First-principles data

1. β-silicon nitride (P6$_3$/m, No. 176): LDA volume 10.3 Å³/atom [experimental value: volume 10.39 Å³/atom (150 K, diffraction)]
2. Au4Ge4BiSb3 (P3m1): HSE volume 22.2 Å³/atom
3. inverse perovskite Sc$_3$InN, -1.2% uniaxial strain along [110]: r²SCAN+SOC volume 17.5 Å³/atom [experimental value: unstrained Sc3InN (Pm-3m): volume 17.60 Å³/atom (diffraction)]
4. KLiSnS$_2$ (C2/m, No. 12): HSE volume 27.4 Å³/atom
5. VNbMo$_4$ (P$\bar{3}$m1, No. 164): PET-OMat-S (machine-learned potential) volume 15.8 Å³/atom
6. H$_4$SnP$_2$F$_2$ (C2/m, No. 12), -1% biaxial strain in the (001) plane: PET-OMAD-S+D3(BJ) (machine-learned potential) volume 13.4 Å³/atom
7. tin monoxide (P2$_1$3, No. 198): LDA volume 17.1 Å³/atom [experimental value: SnO (P4/nmm): volume 17.48 Å³/atom (diffraction)]
8. SnPbGe$_2$Te$_6$ (P312, No. 149), +1% biaxial strain in the (0001) plane: rVV10 volume 34.1 Å³/atom
9. Ca$_2$PtB (R3m, No. 160): rSCAN volume 23.6 Å³/atom
10. CsCl-type CoGa, at 3 GPa: GGA-PBEsol volume 11.3 Å³/atom [experimental value: CoGa (Pm-3m) at ambient pressure: volume 11.98 Å³/atom (diffraction)]
11. TaAu$_5$ (P4/mmm, No. 123): rMS-RPBEl volume 17.1 Å³/atom
12. TaNbSi$_3$C$_5$ (P3m1, No. 156), at 1.5 GPa: GGA-PBEsol volume 11.7 Å³/atom
13. CoAgTe$_4$ (P2/m, No. 10): LDA volume 24.0 Å³/atom
14. CaRu$_2$GeAs (I4mm, No. 107): PET-OMat-S (machine-learned potential) volume 18.4 Å³/atom
15. ScAlN$_2$ (P4/mmm, No. 123): WC volume 10.0 Å³/atom
16. Ga$_2$Sb (P6$_3$/mmc, No. 194), -1.2% uniaxial strain along [0001]: PET-OMAD-S (machine-learned potential) volume 21.3 Å³/atom
17. SrCaZnAs$_2$ (Cmc2$_1$, No. 36): PET-OMAD-S (machine-learned potential) volume 24.3 Å³/atom
18. cubic diamond (carbon), -1.5% uniaxial strain along [110]: r²SCAN volume 5.6 Å³/atom [experimental value: unstrained C (Fd-3m): volume 5.67 Å³/atom (283 K, diffraction)]
19. AuInS$_2$ (P$\bar{4}$m2, No. 115): SOGGA volume 23.3 Å³/atom
20. CuAgGa$_2$Br$_8$ (C2, No. 5), at 6 GPa: PET-OMAD-S (machine-learned potential) volume 23.5 Å³/atom
21. NaCaLuH$_6$ (P$\bar{6}$, No. 174): r²SCAN volume 10.8 Å³/atom
22. niobium monosulfide (P$\bar{6}$m2, No. 187): GGA-PBEsol volume 15.2 Å³/atom [experimental value: volume 15.55 Å³/atom (diffraction)]
23. Ga$_4$PAsSb$_2$ (R3m, No. 160), at 6 GPa: HISS volume 22.9 Å³/atom
24. Rb3Na3As2 (R-3m): GGA-PBEsol volume 36.5 Å³/atom
25. ScPt$_2$Zn (I4/mmm, No. 139), -0.75% uniaxial strain along [100]: SCAN+rVV10 volume 15.1 Å³/atom
26. Mg$_6$LaHf (P4/mmm, No. 123): BLYP volume 24.6 Å³/atom
27. LiZn$_2$GaAl (I$\bar{4}$m2, No. 119): r²SCAN volume 17.3 Å³/atom
28. YPdP (P6$_3$/mmc, No. 194), +3% biaxial strain in the (0001) plane: LDA volume 18.3 Å³/atom
29. HfAuAl (P63/mmc): PET-MAD-S 1.6 (machine-learned potential) volume 17.8 Å³/atom
30. Nd3PbN (Pm-3m): HISS (remark: doubtful: the cells may be in different spin or electronic states, so their differences needn't come from the stated change) volume 27.4 Å³/atom
31. TaVPt$_6$ (Cmmm, No. 65): PET-OMat-S (machine-learned potential) volume 15.4 Å³/atom
32. Zn3Cd (Pm-3m): MACE-MPA-0 (machine-learned potential) volume 17.0 Å³/atom